LAK run on PdIn3 [Pm-3m], on the lattice of PdCd3 finished: mean Fermi velocity ⟨v_F⟩ = 11.57 10⁵ m/s
r2SCAN meta-GGA run on ordered Sn0.125Si0.875C [P3m1], -2.4% equibiaxial strain in (0001) finished: strain perpendicular to the (0001) plane = 0.514 %
DFT (PBEsol) run on ordered Al0.25Ga0.75N [P3m1] finished: ρ = 5.444 g/cm³, nearest-neighbor distance averaged over all atoms = 1.924 Å, a = 3.164 Å, unit-cell parameter c = 10.28 Å, ⟨d⟩ from the Al site to its 4 NNs = 1.910 Å
DFT (PBEsol) run on FeGe2 [Fmmm], +2% equibiaxial strain in (001) finished: a = 4.839 Å, lattice parameter b = 8.397 Å, unit-cell parameter c = 8.412 Å, ρ = 7.816 g/cm³, nearest-neighbor distance averaged over all atoms = 2.506 Å, minimum first-shell coordination distance d_min of Ge = 2.548 Å; vs measured: unstrained FeGe2 (tetragonal, I4/mcm): density = 7.7 g/cm³
DFT (PBEsol) run on BaSrTi2O6 [Cm], -2% equibiaxial strain in (001) finished: computed energy band gap = 1.89 eV; vs measured: Ba0.5Sr0.5TiO3 (alloy, Pm-3m): optical gap = 3.96 eV (film)
LDA (VWN) run on ScAsSe2Te2 [P-6m2] (remark: doubtful) finished: density of states within about 0.2 eV of the Fermi energy = 0.698 states/eV per atom
PBE+D2 run on fluorite-type SrCl2 finished: average volume per atom = 29.2 Å³ per atom; vs measured: volume = 28.30 Å³/atom (diffraction)
DFT-LDA run on Se [Pm-3m] finished: B_0 = 86 GPa; vs measured: Se (phase not stated): bulk modulus = 9.1 GPa (298 K, isothermal)
r2SCAN meta-GGA run on ZrFe6Si6 [Cmmm] finished: density of states within about 0.4 eV of the Fermi energy = 0.670 states/eV per atom, largest atomic spin magnetic moment = 2.005 μ_B
DFT (PBE) run on La2Mn2O3Se2 [I4/mmm], moments aligned ferromagnetically finished: net magnetization = 1.07 μB per atom
MEAM (force field) run on L10 FeNi finished: E − E(CuPt-type) = -54.57 meV/atom
DFT (PBE) run on AgSn2 [P6/mmm] finished: density of states within about 0.2 eV of the Fermi energy = 0.431 states/eV per atom